Simulation summary

r2SCAN+rVV10 gives cubic Fr (francium) (Im-3m) (spin polarisation off) a volume of 112.8 Å³ per atom.
r²SCAN gives monoclinic O15 Ta1 Tc1 W3 (P21) a volume of 14.4 Å³ per atom.
r²SCAN gives Ti8CN4 (P-4m2) a volume of 11.7 Å³ per atom.
r²SCAN predicts that trigonal Ga2 Mg3 Na1 Pt2 (P3m1) has a volume of 18.4 Å³ per atom.
r²SCAN predicts that orthorhombic Au3 Cu4 O12 Pb1 (Cmmm) has a volume of 11.4 Å³ per atom.
r²SCAN predicts that trigonal Au3 Sc1 Zn2 (P-3m1) has a volume of 17.0 Å³ per atom.
r²SCAN gives W2B2C (P63/mmc) a volume of 9.9 Å³ per atom.
r²SCAN predicts that trigonal Hf2 O1 (P-3m1) has a volume of 15.3 Å³ per atom.
r²SCAN predicts that triclinic Ag2 Li3 Mg3 Na4 Te8 (P1) has a volume of 28.4 Å³ per atom.
r²SCAN gives CsPdRh2Te6 (P-31m) a volume of 29.7 Å³ per atom.
r²SCAN gives Sm2Pt2In (P4/mbm) a volume of 22.9 Å³ per atom.
r2SCAN+U gives monoclinic O5 Ti1 W1 (C2/m) a volume of 13.0 Å³ per atom.
r²SCAN predicts that rhombohedral Na7 Nb8 O24 (R3) has a volume of 12.3 Å³ per atom.
r2SCAN+rVV10 gives monoclinic Ba1 Pb1 S2 (P21/c) a volume of 30.4 Å³ per atom.
r²SCAN gives hexagonal B3 Co7 Tb2 (P6/mmm) a volume of 11.5 Å³ per atom.
r²SCAN predicts that tetragonal O4 Ti3 (I4/mmm) has a volume of 9.9 Å³ per atom.
r²SCAN gives tetragonal Al1 Ba1 Li1 Mg1 N4 Si1 (I-4) a volume of 12.1 Å³ per atom.
r²SCAN gives trigonal Al1 Mg12 Sc5 (P31m) a volume of 22.8 Å³ per atom.
r²SCAN predicts that tetragonal Ba1 Cu2 Te2 (I4/mmm) has a volume of 25.9 Å³ per atom.
revTPSS gives cubic ordered Hf0.125Ti0.875N (Fm-3m) a volume of 9.8 Å³ per atom.
r²SCAN predicts that orthorhombic NiGe2 (nickel digermanide) (Cmce) has a volume of 14.8 Å³ per atom.
r2SCAN+rVV10 gives LiSr7Bi3Te3 (R3) a volume of 35.3 Å³ per atom.
r²SCAN gives orthorhombic Au4 Ta5 W5 (Cmmm) a volume of 16.9 Å³ per atom.
r2SCAN+rVV10 predicts that Na2Bi2HfTi2O10 (P21/c) has a volume of 12.7 Å³ per atom.
r²SCAN gives monoclinic Hf1 Pd1 S2 (P21/m) a volume of 18.8 Å³ per atom.
r²SCAN predicts that hexagonal Al5 O8 (P63mc) has a volume of 9.1 Å³ per atom.
r²SCAN gives Sc2Zr5N8 (R-3m) a volume of 12.2 Å³ per atom.
r2SCAN+rVV10 predicts that orthorhombic F35 K16 Mg9 N1 Sr2 (Imm2) has a volume of 14.5 Å³ per atom.
r²SCAN gives orthorhombic Ca2RuO4 (dicalcium ruthenate) (Pbam) a volume of 12.3 Å³ per atom. Experiment gives Ca2RuO4 (Pbca) a volume of 12.69 Å³/atom (diffraction).
r2SCAN+rVV10 gives rhombohedral Hg1 S4 W2 (R32) a volume of 20.1 Å³ per atom.
r²SCAN predicts that cubic Co1 Ga2 Rh1 (Fm-3m) has a volume of 12.8 Å³ per atom.
HSE gives tetragonal Gd2 H5 Lu2 O5 Sc1 (I-4m2) a volume of 11.7 Å³ per atom.